First-principles data

Pb4MgSe2Te3 (space group I4mm, No. 107)
functional: HSE06 hybrid DFT
theoretical density: 7.431 g/cm^3
average nearest-neighbor distance ⟨d_NN⟩: 2.992 angstrom
a: 4.457 angstrom
c lattice constant: 31.36 angstrom
average distance from the Mg site to its 6 nearest neighbors: 3.064 angstrom

TiNi3Ge2 (space group P63/mmc, No. 194)
functional: r2SCAN meta-GGA
volume: 13 Å³/atom

CdGd3O (space group R-3m, No. 166)
functional: GGA-PBEsol
bulk modulus B: 80 GPa

MgIr2Ga2 (space group P4/mbm, No. 127)
functional: optB88-vdW
calculated E_gap: 0.0 eV

dilithium peroxide (space group P63/mmc, No. 194), starting prototype: wurtzite
functional: r2SCAN meta-GGA
remark: doubtful
average v_F: 1.868 10⁵ m/s

Ti3Mo2Cu (space group P4/mmm, No. 123)
functional: r2SCAN meta-GGA
c33: 237.7 GPa
c44: 9.40 GPa
ν_H: 0.425

HoFe3Cu2 (space group P6/mmm, No. 191)
functional: MACE-MPA-0 (machine-learned potential)
volume: 15 Å³/atom

ordered Mg0.5Hg0.5Te (space group Pmn21, No. 31), uniaxial strain ε = +1.5% along [010]
functional: vdW-DF2
m_e*: 0.06 mₑ

HgIn2O4 (space group Fd-3m)
functional: r2SCAN meta-GGA
E_form: -1.4 eV atom⁻¹

Pb5CdSn2Se8 (space group Cm)
functional: HSE06 hybrid DFT
calculated E_gap: 0.8 eV

NaCr3O6 (space group Cc)
functional: PBE+U
magnetic moment per atom: 0.7 μB per atom

C4H5N3O5 (space group P-1), -3.6% biaxial strain in the (001) plane
functional: rVV10
strain energy E_s: 3.104 meV atom⁻¹
half-trace of the in-plane stress tensor (compression negative): -1.462 GPa

InGaMgO4 (space group R3m, No. 160), -0.8% (0001) biaxial strain
functional: GGA-PBEsol
volume: 12 Å³/atom

IBrCl2 (space group P-1, No. 2)
functional: MVS
remark: doubtful
m_e*: 0.68 mₑ

C4S6 (space group P21/c, No. 14)
functional: PBEsol0
calculated E_gap: 3.0 eV

Cr4Cd2CAs (space group P-3m1, No. 164)
functional: PET-OMat-S (machine-learned potential)
remark: not the ground state; doubtful: it relaxed to a cell whose proportions differ from the given one's by over 8%
bulk modulus B: 65 GPa

silver(I) perrhenate (space group I41cd, No. 110)
functional: PBE0
remark: doubtful: the cell isn't fully relaxed
volume: 18 Å³/atom
measured: AgReO4 (I41/a): volume 14.18 Å³/atom (297 K, diffraction)

MnCoPd2Ni2 (space group P2/m, No. 10), uniaxial strain ε = +0.75% along [010]
functional: PET-OMat-S (machine-learned potential)
strain energy E_s: 0.337 meV atom⁻¹
applied uniaxial stress (σ > 0 for tension): 1.122 GPa

Sr2Ba2Mg2P2BiSb (space group Cm, No. 8)
functional: GGA-PBEsol
volume: 32 Å³/atom

Rh6NiCu (space group C2/m, No. 12)
functional: GGA-PBEsol
E_form: 0.0 eV atom⁻¹

TiTa2CrN4 (space group R3m, No. 160)
functional: PET-OMat-S (machine-learned potential)
volume: 10 Å³/atom

TaSSe (space group R3m, No. 160)
functional: rev-vdW-DF2
E_form: -1.0 eV atom⁻¹

CClN (space group Imm2, No. 44)
functional: DFT-LDA
m_e*: 0.97 mₑ

Pb7SnSe8 (space group Fm-3m, No. 225), -1% (001) biaxial strain
functional: HSE06 hybrid DFT
theoretical density: 7.995 g/cm^3
average nearest-neighbor distance ⟨d_NN⟩: 3.037 angstrom
shortest Se–neighbor distance in the first coordination shell: 3.013 angstrom
maximum first-shell bond length around selenium: 3.114 angstrom
strain perpendicular to the (001) plane: 0.203 %